Task: estimate the MACE-MPA-0 (machine-learned potential) result for La₄NiIn₃ (Pmm2).
Answer: volume 30.5 A^3/atom

Q: What does MACE-MPA-0 (machine-learned potential) give for ordered CdS₀.₈Te₀.₂ (R3m)?
A: The volume is 28.2 A^3/atom.

Task: estimate the HSE06 result for Ag2CdZrO4 (I-4).
Answer: volume 16.7 A^3/atom

Q: What does EAM (force field) give for 4H-gold (P6₃/mmc)?
A: The volume is 17.9 A^3/atom.
When Au (Fm-3m) is measured, the volume is 16.96 Å³/atom (diffraction).

Q: What does PET-OMat-S+D3(BJ) (machine-learned potential) give for SrMg2P2 (P-3m1)?
A: The volume is 22.5 A^3/atom.

Q: What does r²SCAN+D3(BJ) give for C₂Br₄S₂ (P2₁/c)?
A: The volume is 25.3 A^3/atom.

Q: What does rVV10 give for SeO2 (C2/c)?
A: The volume is 15.6 A^3/atom.
When SeO2 (P42/mbc) is measured, the volume is 14.65 Å³/atom (173 K, diffraction).

Task: estimate the PBEsol result for MnTlSn (I4mm).
Answer: volume 21.6 A^3/atom

Task: estimate the r²SCAN result for HgZnC₄N₄S₄ (I-4).
Answer: volume 20.3 A^3/atom
In experiments on HgZnC4N4S4 (I-4), the volume is 19.51 Å³/atom (293 K, diffraction).

Task: estimate the MACE-MPA-0 (machine-learned potential) result for W₂NbC₂Si (Amm2).
Answer: volume 12.5 A^3/atom

Task: estimate the PBEsol result for CsKNa2S2 (P4mm).
Answer: volume 27.6 A^3/atom

Task: estimate the MACE-MPA-0 (machine-learned potential) result for ZrNbGe₂Sb₂ (P4mm) (-2% biaxial strain in the (001) plane).
Answer: volume 19.6 A^3/atom